Benchmark for C4H14I6N2Pb (P21/c)

Volume: calculated: r2SCAN+rVV10 17.4 Å³/atom | expt.: 17.43 Å³/atom (173 K, diffraction); 17.88 Å³/atom (293 K, diffraction)